First-principles data

compound & symmetry & case & functional & result & lab value \\
\hline
orthorhombic C & Immm & (211) surface & r2SCAN+rVV10 & surface energy 0.11 J/m2 & C (graphite, P63/mmc): mean surface energy = 0.11 J/m² (powder) \\
SnSi9 & I-4 & - & r2SCAN & formation energy 0.04 eV/atom & - \\
Heusler TiFe$_2$Si & - & start: r²SCAN & GW (G0W0@r2SCAN) & calculated band gap 0.88 eV & TiFe2Si (full Heusler L2_1, Fm-3m): band gap = 0.4 eV (film, 300 K, optical absorption) \\
tetragonal BiSr$_2$LiSe & P4/nmm & - & r2SCAN & shear modulus 25 GPa; Young's modulus 61 GPa & - \\